beta-Si3N4 (P63/m), -2.4% uniaxial strain along [1-100]
functional: PET-OMat-S (machine-learned potential)
volume: 10.5 Å³ per atom
observed: unstrained Si3N4 (P63/m): volume 10.40 Å³/atom (295 K, diffraction)

monoclinic GaAl₄BN₆ (Cm, monoclinic)
functional: PET-OMat-S (machine-learned potential)
volume: 10.0 Å³ per atom